TaZr2 in P6/mmm | SOGGA | Debye temperature from elastic wave velocities: 247.7 K
HfSn2O6 in P-31m | DFT-PBEsol | ε_s: 17
WVGeSi3 in Cm | SOGGA11 | DOS near E_F (about ±0.2 eV): 0.356 states/eV per atom
InAl3SbAs3 in Pm | DFT-r2SCAN | atomic volume: 26 Å³ per atom
TaReS3Te in P3m1 | optB86b-vdW | net magnetic moment μ: 0.0 μB per atom
ZnMnF6 in R-3, in the ZnIrF6 lattice | MVS | highest spin magnetic moment among all atomic sites: 2.957 μ_B
KAgC2 in P4/mmm | DFT-r2SCAN | average high-frequency dielectric constant: 3.302 | orientationally averaged refractive index in the long-wavelength limit: 1.817 | refractive index difference n_e − n_o: 0.474
Mg2Si in Fm-3m, at 3 GPa | DFT-HSE06 | atomic volume: 20 Å³ per atom; vs lab value: Mg2Si (Fm-3m) at ambient pressure: volume = 21.34 Å³/atom (diffraction)
TiCu2Al in P6_3/mmc | DFT (LDA) (remark: doubtful: it includes the strain energy of another functional's geometry) | ΔE_f: -0.3 eV/atom
Ti4RuPd in P4/mmm, -2% biaxial strain parallel to (001) | DFT-r2SCAN | atomic volume: 15 Å³ per atom
Ge3SSe5 in P3m1 | r2SCAN+D3(BJ) (remark: doubtful: the gap is so narrow that the bands may be crossed or inverted) | theoretical minimum direct band gap: 0.531 eV
BaAlSiN3 in P2_1 | MS-B86bl | atomic volume: 13 Å³ per atom
C5Ge3Si2 in R3m | AM05 (remark: doubtful: it includes the strain energy of another functional's geometry) | ΔE_f: 0.5 eV/atom
AlInTe2 in P4/mmm | DFT-PBEsol | DOS near E_F (about ±0.4 eV): 0.389 states/eV per atom | ω_max(Γ) of the simulation cell: 144.2 cm-1 | InTe–AlTe mixing energy (Fm-3m endmembers as reference): 37.27 meV per atom
pyrochlore scandium pyrosilicate in Fd-3m | r2SCAN+D3(BJ)-ATM | lowest zone-center optical phonon frequency (negative if imaginary): 17.44 cm-1 | average high-frequency dielectric constant: 4.107 | orientationally averaged refractive index in the long-wavelength limit: 2.027 | refractive index difference n_e − n_o: 0.000; vs lab value: Sc2Si2O7 (thortveitite, C2/m): refractive index = 1.793 (single crystal, at 589 nm, middle principal value)
K2SnCl2I4 in C2/m | DFT-HSE06 | theoretical minimum direct band gap: 1.726 eV | directionally averaged hole effective mass (harmonic mean): 0.928 m_0